r2SCAN gives TiTaRuAl in P4mm, No. 99 a resistivity times mean free path, ρλ (mean over directions) of 8.966 10⁻¹⁶ Ω m², a resistivity times mean free path, ρλ (in the basal plane) of 6.961 10⁻¹⁶ Ω m², a resistivity times mean free path, ρλ (along c) of 21.15 10⁻¹⁶ Ω m², a Poisson's ratio (Hill average) of 0.324, a longitudinal speed of sound in a polycrystal of 5.106 km/s and a transverse speed of sound in a polycrystal of 2.605 km/s.
r2SCAN predicts that In2PSb in R-3m, No. 166 has a resistivity times mean free path, ρλ (mean over directions) of 12.31 10⁻¹⁶ Ω m², a resistivity times mean free path, ρλ (in the basal plane) of 11.51 10⁻¹⁶ Ω m², a resistivity times mean free path, ρλ (along c) of 14.30 10⁻¹⁶ Ω m², a Poisson's ratio (Hill average) of 0.322, a longitudinal speed of sound in a polycrystal of 3.939 km/s and a transverse speed of sound in a polycrystal of 2.020 km/s.
PBEsol predicts that TaMoC2 in P-6m2, No. 187 has a resistivity times mean free path, ρλ (mean over directions) of 10.36 10⁻¹⁶ Ω m², a resistivity times mean free path, ρλ (in the basal plane) of 8.437 10⁻¹⁶ Ω m², a resistivity times mean free path, ρλ (along c) of 19.00 10⁻¹⁶ Ω m², a Poisson's ratio (Hill average) of 0.259, a longitudinal speed of sound in a polycrystal of 7.169 km/s and a transverse speed of sound in a polycrystal of 4.089 km/s.
r2SCAN gives WMo in P2_1/m, No. 11 (remark: doubtful) a resistivity times mean free path, ρλ (mean over directions) of 7.367 10⁻¹⁶ Ω m².
PBEsol gives ZrHfC in R3m, No. 160 a resistivity times mean free path, ρλ (mean over directions) of 14.52 10⁻¹⁶ Ω m², a resistivity times mean free path, ρλ (in the basal plane) of 12.83 10⁻¹⁶ Ω m², a resistivity times mean free path, ρλ (along c) of 19.73 10⁻¹⁶ Ω m², a Poisson's ratio (Hill average) of 0.266, a longitudinal speed of sound in a polycrystal of 4.992 km/s and a transverse speed of sound in a polycrystal of 2.817 km/s.
PBEsol predicts that ScSe in P63/mmc (on the lattice of ScTe) has a resistivity times mean free path, ρλ (mean over directions) of 18.28 10⁻¹⁶ Ω m², a resistivity times mean free path, ρλ (in the basal plane) of 24.00 10⁻¹⁶ Ω m², a resistivity times mean free path, ρλ (along c) of 12.38 10⁻¹⁶ Ω m², a Poisson's ratio (Hill average) of 0.153, a longitudinal speed of sound in a polycrystal of 4.010 km/s and a transverse speed of sound in a polycrystal of 2.567 km/s.
PBEsol gives TiWC in P3m1, No. 156 a resistivity times mean free path, ρλ (mean over directions) of 43.78 10⁻¹⁶ Ω m², a resistivity times mean free path, ρλ (in the basal plane) of 49.34 10⁻¹⁶ Ω m², a resistivity times mean free path, ρλ (along c) of 35.73 10⁻¹⁶ Ω m², a Poisson's ratio (Hill average) of 0.291, a longitudinal speed of sound in a polycrystal of 6.214 km/s and a transverse speed of sound in a polycrystal of 3.375 km/s.
PBEsol predicts that Ta2RuPt in I4/mmm, No. 139 has a resistivity times mean free path, ρλ (mean over directions) of 7.937 10⁻¹⁶ Ω m², a resistivity times mean free path, ρλ (in the basal plane) of 6.695 10⁻¹⁶ Ω m², a resistivity times mean free path, ρλ (along c) of 12.62 10⁻¹⁶ Ω m² and a Poisson's ratio (Hill average) of 0.344.
PBEsol gives VMoCSi in P3m1, No. 156 a resistivity times mean free path, ρλ (mean over directions) of 11.62 10⁻¹⁶ Ω m², a resistivity times mean free path, ρλ (in the basal plane) of 10.83 10⁻¹⁶ Ω m², a resistivity times mean free path, ρλ (along c) of 13.60 10⁻¹⁶ Ω m², a Poisson's ratio (Hill average) of 0.297, a longitudinal speed of sound in a polycrystal of 7.712 km/s and a transverse speed of sound in a polycrystal of 4.145 km/s.
PBEsol gives AlTiC2 in R-3m, No. 166 a resistivity times mean free path, ρλ (mean over directions) of 8.465 10⁻¹⁶ Ω m², a resistivity times mean free path, ρλ (in the basal plane) of 7.239 10⁻¹⁶ Ω m², a resistivity times mean free path, ρλ (along c) of 12.80 10⁻¹⁶ Ω m², a Poisson's ratio (Hill average) of 0.309, a longitudinal speed of sound in a polycrystal of 9.273 km/s and a transverse speed of sound in a polycrystal of 4.876 km/s.
PBEsol gives TiTaW2 in P4mm a resistivity times mean free path, ρλ (mean over directions) of 5.687 10⁻¹⁶ Ω m², a resistivity times mean free path, ρλ (in the basal plane) of 5.157 10⁻¹⁶ Ω m², a resistivity times mean free path, ρλ (along c) of 7.158 10⁻¹⁶ Ω m², a Poisson's ratio (Hill average) of 0.344, a longitudinal speed of sound in a polycrystal of 4.583 km/s and a transverse speed of sound in a polycrystal of 2.232 km/s.
r2SCAN predicts that TiAgAl in I4mm, No. 107 has a resistivity times mean free path, ρλ (mean over directions) of 15.99 10⁻¹⁶ Ω m², a resistivity times mean free path, ρλ (in the basal plane) of 14.51 10⁻¹⁶ Ω m², a resistivity times mean free path, ρλ (along c) of 20.09 10⁻¹⁶ Ω m², a Poisson's ratio (Hill average) of 0.275, a longitudinal speed of sound in a polycrystal of 5.712 km/s and a transverse speed of sound in a polycrystal of 3.185 km/s.
r2SCAN predicts that HfTaC2 in P4/mmm (1 + 1 superlattice) has a resistivity times mean free path, ρλ (mean over directions) of 9.836 10⁻¹⁶ Ω m², a resistivity times mean free path, ρλ (in the basal plane) of 10.22 10⁻¹⁶ Ω m², a resistivity times mean free path, ρλ (along c) of 9.152 10⁻¹⁶ Ω m², a Poisson's ratio (Hill average) of 0.201, a longitudinal speed of sound in a polycrystal of 6.538 km/s and a transverse speed of sound in a polycrystal of 4.002 km/s.
PBEsol gives RhAgCu2 in P4/mmm, No. 123 a resistivity times mean free path, ρλ (mean over directions) of 8.240 10⁻¹⁶ Ω m², a resistivity times mean free path, ρλ (in the basal plane) of 8.276 10⁻¹⁶ Ω m², a resistivity times mean free path, ρλ (along c) of 8.169 10⁻¹⁶ Ω m², a Poisson's ratio (Hill average) of 0.389, a longitudinal speed of sound in a polycrystal of 4.722 km/s and a transverse speed of sound in a polycrystal of 2.010 km/s.
r2SCAN predicts that NbTa3 in P4/mmm, No. 123 has a resistivity times mean free path, ρλ (mean over directions) of 4.364 10⁻¹⁶ Ω m², a resistivity times mean free path, ρλ (in the basal plane) of 4.458 10⁻¹⁶ Ω m², a resistivity times mean free path, ρλ (along c) of 4.188 10⁻¹⁶ Ω m², a Poisson's ratio (Hill average) of 0.364, a longitudinal speed of sound in a polycrystal of 4.318 km/s and a transverse speed of sound in a polycrystal of 1.997 km/s.
PBEsol gives α-nickel monosulfide a resistivity times mean free path, ρλ (mean over directions) of 10.56 10⁻¹⁶ Ω m², a resistivity times mean free path, ρλ (in the basal plane) of 14.19 10⁻¹⁶ Ω m², a resistivity times mean free path, ρλ (along c) of 6.989 10⁻¹⁶ Ω m², a Poisson's ratio (Hill average) of 0.433, a longitudinal speed of sound in a polycrystal of 5.670 km/s and a transverse speed of sound in a polycrystal of 1.946 km/s.
r2SCAN gives NbMo3 in P4/mmm, No. 123 a resistivity times mean free path, ρλ (mean over directions) of 7.781 10⁻¹⁶ Ω m², a resistivity times mean free path, ρλ (in the basal plane) of 7.749 10⁻¹⁶ Ω m², a resistivity times mean free path, ρλ (along c) of 7.846 10⁻¹⁶ Ω m², a Poisson's ratio (Hill average) of 0.310, a longitudinal speed of sound in a polycrystal of 6.330 km/s and a transverse speed of sound in a polycrystal of 3.324 km/s.
PBEsol predicts that Mo2SiP in P-6m2 has a resistivity times mean free path, ρλ (mean over directions) of 13.09 10⁻¹⁶ Ω m², a resistivity times mean free path, ρλ (in the basal plane) of 12.86 10⁻¹⁶ Ω m², a resistivity times mean free path, ρλ (along c) of 13.56 10⁻¹⁶ Ω m², a Poisson's ratio (Hill average) of 0.256, a longitudinal speed of sound in a polycrystal of 7.412 km/s and a transverse speed of sound in a polycrystal of 4.245 km/s.
PBEsol gives TiTaMo2 in P4mm, No. 99 a resistivity times mean free path, ρλ (mean over directions) of 6.095 10⁻¹⁶ Ω m², a resistivity times mean free path, ρλ (in the basal plane) of 5.691 10⁻¹⁶ Ω m², a resistivity times mean free path, ρλ (along c) of 7.101 10⁻¹⁶ Ω m², a Poisson's ratio (Hill average) of 0.328, a longitudinal speed of sound in a polycrystal of 5.325 km/s and a transverse speed of sound in a polycrystal of 2.694 km/s.
PBEsol predicts that Ta2RhCu in I4/mmm has a resistivity times mean free path, ρλ (mean over directions) of 7.280 10⁻¹⁶ Ω m², a resistivity times mean free path, ρλ (in the basal plane) of 7.072 10⁻¹⁶ Ω m², a resistivity times mean free path, ρλ (along c) of 7.736 10⁻¹⁶ Ω m² and a Poisson's ratio (Hill average) of 0.384.
r2SCAN gives HfNbN2 in P-6m2, No. 187 a resistivity times mean free path, ρλ (mean over directions) of 13.52 10⁻¹⁶ Ω m², a resistivity times mean free path, ρλ (in the basal plane) of 18.79 10⁻¹⁶ Ω m², a resistivity times mean free path, ρλ (along c) of 8.665 10⁻¹⁶ Ω m², a Poisson's ratio (Hill average) of 0.257, a longitudinal speed of sound in a polycrystal of 6.896 km/s and a transverse speed of sound in a polycrystal of 3.945 km/s.
r2SCAN predicts that NiCuAl in P3m1 has a resistivity times mean free path, ρλ (mean over directions) of 8.734 10⁻¹⁶ Ω m², a resistivity times mean free path, ρλ (in the basal plane) of 9.110 10⁻¹⁶ Ω m², a resistivity times mean free path, ρλ (along c) of 8.067 10⁻¹⁶ Ω m², a Poisson's ratio (Hill average) of 0.327, a longitudinal speed of sound in a polycrystal of 5.829 km/s and a transverse speed of sound in a polycrystal of 2.957 km/s.
PBEsol predicts that WCo2Al in P4/mmm, No. 123 has a resistivity times mean free path, ρλ (mean over directions) of 12.47 10⁻¹⁶ Ω m², a resistivity times mean free path, ρλ (in the basal plane) of 11.94 10⁻¹⁶ Ω m², a resistivity times mean free path, ρλ (along c) of 13.72 10⁻¹⁶ Ω m², a Poisson's ratio (Hill average) of 0.255, a longitudinal speed of sound in a polycrystal of 6.213 km/s and a transverse speed of sound in a polycrystal of 3.565 km/s.
PBEsol predicts that AgCuRu in P3m1, No. 156 has a resistivity times mean free path, ρλ (mean over directions) of 6.679 10⁻¹⁶ Ω m², a resistivity times mean free path, ρλ (in the basal plane) of 5.708 10⁻¹⁶ Ω m², a resistivity times mean free path, ρλ (along c) of 10.12 10⁻¹⁶ Ω m², a Poisson's ratio (Hill average) of 0.354, a longitudinal speed of sound in a polycrystal of 5.030 km/s and a transverse speed of sound in a polycrystal of 2.389 km/s.
PBEsol predicts that nickel monoaluminide (NiAl) in P4/mmm, No. 123 (on the lattice of NiCu) has a resistivity times mean free path, ρλ (mean over directions) of 8.468 10⁻¹⁶ Ω m², a resistivity times mean free path, ρλ (in the basal plane) of 11.67 10⁻¹⁶ Ω m² and a resistivity times mean free path, ρλ (along c) of 5.469 10⁻¹⁶ Ω m².
PBEsol predicts that HfWN in P3m1, No. 156 has a resistivity times mean free path, ρλ (mean over directions) of 13.13 10⁻¹⁶ Ω m², a resistivity times mean free path, ρλ (in the basal plane) of 13.50 10⁻¹⁶ Ω m², a resistivity times mean free path, ρλ (along c) of 12.46 10⁻¹⁶ Ω m², a Poisson's ratio (Hill average) of 0.276, a longitudinal speed of sound in a polycrystal of 5.359 km/s and a transverse speed of sound in a polycrystal of 2.979 km/s.
PBEsol predicts that AlNbRu2 in P4/mmm, No. 123 has a resistivity times mean free path, ρλ (mean over directions) of 19.87 10⁻¹⁶ Ω m², a resistivity times mean free path, ρλ (in the basal plane) of 15.82 10⁻¹⁶ Ω m², a resistivity times mean free path, ρλ (along c) of 40.73 10⁻¹⁶ Ω m², a Poisson's ratio (Hill average) of 0.289, a longitudinal speed of sound in a polycrystal of 6.519 km/s and a transverse speed of sound in a polycrystal of 3.552 km/s.
PBEsol predicts that D022 TaNi3 in I4/mmm, No. 139 has a resistivity times mean free path, ρλ (mean over directions) of 13.29 10⁻¹⁶ Ω m², a resistivity times mean free path, ρλ (in the basal plane) of 12.27 10⁻¹⁶ Ω m², a resistivity times mean free path, ρλ (along c) of 15.91 10⁻¹⁶ Ω m², a Poisson's ratio (Hill average) of 0.314, a longitudinal speed of sound in a polycrystal of 5.568 km/s and a transverse speed of sound in a polycrystal of 2.902 km/s.
PBEsol predicts that TiPt2Al in P4mm, No. 99 has a resistivity times mean free path, ρλ (mean over directions) of 17.20 10⁻¹⁶ Ω m², a resistivity times mean free path, ρλ (in the basal plane) of 23.87 10⁻¹⁶ Ω m², a resistivity times mean free path, ρλ (along c) of 11.04 10⁻¹⁶ Ω m² and a Poisson's ratio (Hill average) of 0.380.
PBEsol predicts that AgRu3 in I4/mmm, No. 139 has a resistivity times mean free path, ρλ (mean over directions) of 5.768 10⁻¹⁶ Ω m², a resistivity times mean free path, ρλ (in the basal plane) of 4.558 10⁻¹⁶ Ω m², a resistivity times mean free path, ρλ (along c) of 12.29 10⁻¹⁶ Ω m², a Poisson's ratio (Hill average) of 0.293, a longitudinal speed of sound in a polycrystal of 6.082 km/s and a transverse speed of sound in a polycrystal of 3.293 km/s.
PBEsol predicts that TiHfCN in P4/mmm, No. 123 has a resistivity times mean free path, ρλ (mean over directions) of 10.13 10⁻¹⁶ Ω m², a resistivity times mean free path, ρλ (in the basal plane) of 10.46 10⁻¹⁶ Ω m², a resistivity times mean free path, ρλ (along c) of 9.531 10⁻¹⁶ Ω m², a Poisson's ratio (Hill average) of 0.205, a longitudinal speed of sound in a polycrystal of 7.439 km/s and a transverse speed of sound in a polycrystal of 4.530 km/s. In the lab, TiHfCN (alloy, Fm-3m) shows a Poisson's ratio of 0.21 (sound velocity).
r2SCAN predicts that niobium metal (Nb) in Im-3m, No. 229 has a resistivity times mean free path, ρλ (mean over directions) of 3.967 10⁻¹⁶ Ω m². Experiment gives it a product of resistivity and mean free path of 3.72 10⁻¹⁶ Ω m² (the material constant of Mayadas et al.).